## orthorhombic barium rhodium oxide (BaRh2O4) [Pmmn, orthorhombic]
r²SCAN shifted to the HSE06 gap results
refractive index for 589 nm light polarised parallel to the a-axis: 2.50
refractive index nb at 589 nm: 2.26
nc(589 nm): 2.51

## tetragonal TiV4Mo5 intermetallic [P4/mmm, tetragonal]
r2SCAN results
n(Ti 3d) per atom summed over filled states: 2.8
titanium 3d band centre (filled states only, Fermi level at zero): -1.45 eV
n(V 3d) per atom summed over filled states: 3.9
vanadium 3d band centre (filled states only, Fermi level at zero): -1.59 eV
n(Mo 4d) per atom summed over filled states: 5.4
molybdenum 4d band centre (filled states only, Fermi level at zero): -2.05 eV

## trigonal europium aluminum germanide (EuAl2Ge2) [P-3m1, trigonal]
r2SCAN results
net spin moment: 1.39 μB per atom
measured: saturation moment per atom = 1.4 μB (trigonal CaAl2Si2-type, single crystal, 2 K, isothermal magnetization)

## monoclinic cesium zirconium tungsten oxide (Cs2ZrW3O12) [C2, monoclinic]
r2SCAN results
bulk/shear modulus ratio: 1.78
longitudinal acoustic velocity: 5.05 km s⁻¹
shear wave velocity: 2.86 km s⁻¹
mean sound velocity vm: 3.19 km s⁻¹
Debye characteristic temperature: 376 K
κph,min: 0.94 W m-1 K-1